Al1 As1 In1 P1 in P3m1, -0.5% equibiaxial strain in (0001) by PBE0@PBE -> computed Eg^dir 2.639 eV
La1 O3 Y1 in P3m1, +3% equibiaxial strain in (101̄0) by HSE06@PBE -> computed Eg^dir 6.220 eV
Ce2 O6 Pb1 Sn1 in R3, +3% equibiaxial strain in (0001) by r2SCAN+rVV10 -> computed Eg^dir 1.497 eV
Hf2 O8 Ti1 Zr1 in Pm by B3LYP -> computed Eg^dir 4.895 eV
Lu2 O9 Sc3 Y1 in P3m1 by HSE06 -> computed Eg^dir 5.620 eV
Al1 Cu1 O4 Si1 in I2₁2₁2₁, at p = 3 GPa by HSE03 -> computed Eg^dir 2.676 eV
3R-MoSe₂ by HSE06@PBE -> computed Eg^dir 1.963 eV; vs lab value: MoSe2 (P63/mmc): smallest direct gap = 1.54 eV (spectroscopic ellipsometry)
Al1 Ga1 In2 O6 in R3, -3% (0001) biaxial strain, out-of-plane dimension fixed by PBEsol -> computed Eg^dir 2.287 eV
O6 Pb2 Sn1 Zr1 in P4/mmm by HSE06@PBE -> computed Eg^dir 3.581 eV
LaBiAl2O6 in Imm2 by GW (G0W0 from PBE) -> computed Eg^dir 4.602 eV
Sb2 Se1 Te2 in R3m by PBE+D3(BJ) -> computed Eg^dir 0.206 eV; vs lab value: Sb2 Se1 Te2 (alloy, R-3m): band gap = 0.24 eV (300 K, infrared transmission)
ordered Hf₀.₇₅Zr₀.₂₅O₂ in Amm2 by PBE -> computed Eg^dir 4.520 eV